{"formula": "HfNb3O8", "sg": "C222", "xc": "PBE", "remark": "doubtful", "N(E) within ~0.4 eV of E_F [states/eV per atom]": 0.702}
{"formula": "ordered Ga₀.₅Al₁.₅O₃", "sg": "R3", "case": "Ga-site Cd, on 1 of 4 sublattice sites", "xc": "LDA", "total magnetization of the cell [μB]": 1, "largest local magnetic moment (spin contribution) [μB]": 0.126}
{"formula": "Na2Ta4O11", "sg": "R-3c", "case": "Li substituting for Na, 1 in 4", "xc": "r²SCAN", "calculated largest energy gap near the Fermi level [eV]": 3.929, "calculated electronic gap between occupied and empty levels [eV]": 3.929, "experiment": "undoped Na2Ta4O11 (R-3c): band gap 4.1 eV (powder, UV-vis diffuse reflectance)"}
{"formula": "tetragonal PdF₂", "xc": "SevenNet-l3i5 (machine-learned potential)", "E_f [eV per atom]": -1.1, "experiment": "formation enthalpy -495 kJ/mol (at 298 K, by solution calorimetry)"}
{"formula": "MoAl5", "sg": "P6322", "case": "Ga substituting for Al (site 2 of 3), 1 in 30", "xc": "r²SCAN", "N(E) within ~0.4 eV of E_F [states/eV per atom]": 0.189}
{"formula": "SrCdF4", "sg": "R-3m", "case": "Ag substituting for Sr, 1 in 4", "xc": "PBE", "total magnetization of the cell [μB]": 1, "largest local magnetic moment (spin contribution) [μB]": 0.557}
{"formula": "WSSe", "sg": "P3̄m1", "case": "two-dimensional (2D) nanosheet, number of layers: 3", "xc": "LDA (VWN)", "calculated minimum vertical band gap [eV]": 1.717, "experiment": "WSSe (alloy, P63/mmc): optical gap 1.77 eV (1 layer, micro-photoluminescence peak)"}
{"formula": "ordered PtSSe₀.₅Te₀.₅", "sg": "P3m1", "case": "Se-site Sb, on 1 of 4 sublattice sites", "xc": "PET-OMAD-S (machine-learned potential)", "remark": "doubtful: it includes the strain energy of another functional's geometry", "substitution energy E_sub [eV]": -0.1}
{"formula": "ThRhAl", "sg": "P6̄2m", "case": "Al-site Zn, Zn doping level: 16.7%", "xc": "r²SCAN", "N(E) within ~0.4 eV of E_F [states/eV per atom]": 0.644}
{"formula": "HfReS₂Se₂", "sg": "P6̄m2", "case": "Se-site Br, (0001) biaxial strain ε_∥ = +2.4% (ordered-cell indexing), 1 of 8 sublattice sites", "xc": "rev-vdW-DF2", "N(E) within ~0.4 eV of E_F [states/eV per atom]": 0.465}
{"formula": "ordered In₀.₅Al₀.₅N", "sg": "R3m", "xc": "LDA", "remark": "doubtful: it includes the strain energy of another functional's geometry", "E_f [eV per atom]": -1.0}
{"formula": "zinc blende GaAs", "case": "(110) surface plane, thickness t = 22.0 Å", "xc": "PBE", "electron affinity (EA) [eV]": 4.0, "experiment": "electron affinity 4.07 eV (single crystal, (110) face, photoelectric threshold minus gap)"}
{"formula": "D019 Mg₃Sn", "xc": "MACE-MPA-0 (machine-learned potential)", "B_0 [GPa]": 42}
{"formula": "Mg₂GeHfO₆", "sg": "R3", "case": "neutral vacant Ge site, 40-atom supercell", "xc": "r²SCAN", "total magnetization of the cell [μB]": 4, "largest local magnetic moment (spin contribution) [μB]": 0.635}
{"formula": "ordered Sb₂Se₀.₅Te₂.₅", "sg": "P1̄", "case": "Sb-site Bi (next to 2 Se and 4 Te), on 1 of 12 sublattice sites", "xc": "LAK", "remark": "doubtful: it includes the strain energy of another functional's geometry", "substitution energy E_sub [eV]": -0.3}
{"formula": "TaSe₂", "case": "Ta-site Nb in a sheet, on 1 of 12 sublattice sites", "xc": "r²SCAN", "substitution energy E_sub [eV]": -0.4}
{"formula": "orthorhombic IrSi", "case": "(001) surface plane, thickness t = 12.5 Å", "xc": "SevenNet-l3i5 (machine-learned potential)", "specific surface energy [J m⁻²]": 1.4}
{"formula": "AgIn", "case": "(100) surface slab, film thickness ~7 Å, plane indexed on the ordered lattice, Sn replacing the outermost In atoms", "xc": "r²SCAN", "work function [eV]": 4.3}
{"formula": "ordered Si₀.₅Ge₂.₅N₄", "sg": "Pm", "case": "neutral vacant N site (site 7 of 8), 28-atom supercell", "xc": "LDA", "remark": "doubtful", "total magnetization of the cell [μB]": 0.079, "largest local magnetic moment (spin contribution) [μB]": 0.011}
{"formula": "Li₂BaTa₂O₇", "sg": "I4/mmm", "case": "neutral vacant Li site, 24-atom supercell", "xc": "PBEsol", "mean radial displacement of the defect's first coordination shell (positive outward) [Å]": 0.105, "largest host-atom relaxation distance [Å]": 0.107}
{"formula": "TaNb3N4", "sg": "Imm2", "case": "neutral Nb vacancy (site 1 of 2), 32-atom cell", "xc": "r²SCAN", "mean radial displacement of the defect's first coordination shell (positive outward) [Å]": 0.044, "largest host-atom relaxation distance [Å]": 0.074}
{"formula": "Hf₄CN", "sg": "Cmmm", "xc": "PBEsol", "N(E) within ~0.2 eV of E_F [states/eV per atom]": 0.466}
{"formula": "CoAl", "sg": "P6̄m2", "case": "(112̄0) surface plane, thickness t = 8.1 Å", "xc": "LDA", "remark": "doubtful", "spin polarization near the Fermi level [%]": -34.19}
{"formula": "In₄HfGeSi₂O₁₄", "sg": "Cm", "xc": "MACE-MPA-0+D3(BJ) (machine-learned potential)", "V/N [Å³/atom]": 13}
{"formula": "LaZn₃O₄", "sg": "P4̄3m", "xc": "PBEsol", "N(E) within ~0.4 eV of E_F [states/eV per atom]": 0.134, "formation energy referenced to the F4̄3m phases of ZnO and LaO [meV per atom]": -3.456}
{"formula": "Sr₂HfSnO₆", "sg": "C2/m", "xc": "MACE-MPA-0 (machine-learned potential)", "B_0 [GPa]": 150}
{"formula": "TiTaAl4", "sg": "Imma", "case": "Ge substituting for Al (site 2 of 4), 1 in 16", "xc": "PBE", "N(E) within ~0.4 eV of E_F [states/eV per atom]": 0.486}
{"formula": "LaSO", "sg": "Cmce", "case": "(110) surface plane, thickness t = 8.0 Å", "xc": "HSE06@PBE", "electron affinity (EA) [eV]": 1.2}
{"formula": "Al₂NP", "sg": "R3m", "case": "(112̄0) surface plane, thickness t = 8.7 Å", "xc": "PBE", "electron affinity (EA) [eV]": 4.3}
{"formula": "ordered Hf₀.₂Ti₀.₈N", "sg": "Immm", "xc": "PBEsol", "calculated band gap [eV]": 0.0}
{"formula": "ordered PbTe₀.₅S₀.₅", "sg": "P4/mmm", "case": "(110) surface plane, thickness t = 12.6 Å", "xc": "HSE06@PBE", "electron affinity (EA) [eV]": 3.8}
{"formula": "Ge₂BiSb₃Te₈", "sg": "P1", "case": "Ge-site Li (site 2 of 2), on 1 of 4 sublattice sites", "xc": "PBE", "lattice constant a [Å]": 4.487, "lattice parameter b [Å]": 7.573, "c-axis lattice parameter [Å]": 13.25, "⟨d_NN⟩ (dopant site, 6-fold coordination) [Å]": 3.023, "change in cell volume per atom [%]": 0.882}